* Pb2CdBr6 (space group P-3), (0001) surface: r2SCAN+rVV10 IP 7.03 eV
* monoclinic S5Sc6 (space group C2/m, no. 12): r2SCAN+rVV10 elongation of the equilibrium crystal habit 1, flatness of the minimum-surface-energy crystal shape 1, dominant facet family's share of the equilibrium crystal shape (ECS) area 67 %, average surface energy γ_avg of the Wulff particle 0.875 J/m2, E_form (5 nm NP) -1.813 eV per atom, Wulff crystal sphericity 0.81
* orthorhombic Ge2NiZr (space group Cmcm, no. 63): r2SCAN net spin moment 0.00 μB/atom
* tetragonal HNb16 (space group P-4m2, no. 115), nonmagnetic calculation: r2SCAN formation enthalpy -0.03 eV per atom
* 6H-Ba3Ir2LiO9, neutral V_O defect: r2SCAN M_tot(with vacancy) − M_tot(pristine) 0.00 μB
* tetragonal Al2SiTe (space group P-4m2, no. 115): G₀W₀@r2SCAN quasi-particle gap from single-shot GW 1.16 eV
* orthorhombic CCoTh2 (space group Cmcm, no. 63), (010) surface: r2SCAN (remark: on the Th side of (010), nearest to Co and Th) r2SCAN E_act for N2_ads dissociation 0.71 eV
* CuAu-ordered CuInTe2 (space group P-4m2), (001) surface: r2SCAN (remark: may be polar) specific surface energy 0.82 J/m2
* orthorhombic C2LaNaO6 (space group Pmc2_1, no. 26): r2SCAN formation enthalpy -2.31 eV per atom
* zircon scandium vanadate: r2SCAN D_calc 3.78 g cm⁻³, formation energy ΔE_cp relative to the most competing phases -55 meV/atom, cohesive energy E_c 6.48 eV per atom; vs observed: density = 3600 kg/m³
* A-site-ordered perovskite Cu3O12Sn4Sr: harmonic phonons (r2SCAN+U, with PBEsol+U's Born charges) r2SCAN+U frequency of the lowest zone-center optical mode (imaginary reported as negative) 117 1/cm, r2SCAN+U maximum zone-center phonon frequency without the nonanalytic correction 682 1/cm, wavenumber of the softest cell-doubling mode from r²SCAN+U (negative when imaginary) 95 1/cm, r2SCAN+U most negative phonon frequency (0 if no imaginary modes) 0 1/cm, maximum phonon frequency (r2SCAN+U) 703 1/cm, mean phonon wavenumber at the r²SCAN+U level 350 1/cm
* cubic BN3Zr4 (space group Pm-3m, no. 221), (100) surface: r2SCAN specific surface energy 1.56 J/m2
* tetragonal Ag2SnTe4Zn (space group I-42m, no. 121): HSE06 calculated smallest valence-to-conduction band separation at the same k-point 0.41 eV
* orthorhombic IrSiTb (space group Pnma, no. 62): r2SCAN (remark: 4f levels left out) calculated band gap E_g 0.00 eV
* monoclinic Cu2GeSTe2 (space group Cc, no. 9), (001) surface: r2SCAN+rVV10 specific surface energy 0.38 J/m2
* hexagonal CdN2Zr3 (space group P6_3/mmc, no. 194): r2SCAN atomic volume 15.8 Å³/atom
* orthorhombic GeO (germanium monoxide) (space group P2_12_12_1, no. 19), Ni_i defect: the study of a defect (r2SCAN, against HSE06's band edges) defect formation energy E_f (E_F at midgap, most favorable chemical potentials) 1.50 eV, interstitial formation energy at mid-gap (elemental reference) 0.97 eV
* triclinic Fe8O32P7V (space group P1, no. 1), (10-2) surface: r2SCAN+U specific surface energy 0.49 J/m2
* La2Cu2Ga (space group Cmmm), (061) surface: r2SCAN (remark: perhaps lowered by a distortion) specific surface energy 0.94 J/m2
* monoclinic CdO6Sr2W: HSE06 calculated band gap E_g 4.69 eV
* hexagonal CoSn2Zr6 (space group P-62m, no. 189): r2SCAN formation enthalpy -0.45 eV per atom
* BaZnO2 (space group P3121): r2SCAN+rVV10 atomic volume 16.6 Å³/atom; vs observed: volume = 16.84 Å³/atom (diffraction)
* hexagonal BiHgPt2 (space group P-6m2, no. 187): r2SCAN+rVV10 formation enthalpy -0.16 eV per atom
* 1T-chromium ditelluride (space group P-3m1, no. 164): vdW-DF-cx (remark: the magnetic order is undecided) net spin moment 0.81 μB/atom; vs observed: saturation moment per atom = 0.7 μB (magnetisation)